BaZnIn (C2/m); OFR2; density of states within about 0.2 eV of the Fermi level 0.754 states/eV per atom
Ba2ZrTiO6 (Fm-3m); SCAN+rVV10; calculated widest gap near the Fermi level 2.811 eV; calculated gap between filled and empty levels 2.811 eV [measured: Ba2ZrTiO6 (alloy, Pm-3m): band gap = 3.3 eV (diffuse reflectance)]
Ga2PdIrSr (100) surface (P4/nmm, #129), thickness t = 4.3 Å; DFT (LDA) (remark: doubtful: it includes the strain energy of another functional's geometry); surface energy 1.20 J/m2
AgAuMg2 (P4/mmm, #123), Ca(Mg) defect, substituted fraction x = 1/16; hybrid DFT (HSE06); substitution energy 0.28 eV
SnCs2Br4I2 (101) surface (I4/mmm, #139), thickness t = 12.8 Å; hybrid DFT (HSE06); ionization potential 6.62 eV
ScCsS2 (11-20) surface (R3m, #160), thickness t = 17.2 Å; DFT (r2SCAN); surface energy 0.40 J/m2
FeNb2 (I4/mmm, #139), V(Fe)^0 defect, Nb-rich limit, 27-atom supercell; MACE-MPA-0 (machine-learned potential); formation energy 1.73 eV
Ru2GdB2 (010) surface (Fddd, #70), thickness t = 6.7 Å; hybrid DFT (HSE06) (remark: doubtful: it includes the strain energy of another functional's geometry); surface energy 2.21 J/m2
Mo2SiGe3 (Cm), (010) surface, 4.9 Å film; DFT (PBEsol); work function 4.72 eV
ordered Ba0.5Sr0.5Co2O3 (C2/m, #12); DFT (PBEsol) (remark: doubtful: it relaxed to a cell whose proportions differ from the given one's by over 8%); volume 13.5 Å³/atom
CaCs2Cl2I2 (I4/mmm, #139); DFT (PBEsol); volume 39.3 Å³/atom
Cr2W, thin (001)-oriented layer, approximately 13 Å thick, with Mo on the outermost Cr sites; DFT (LDA); work function 4.40 eV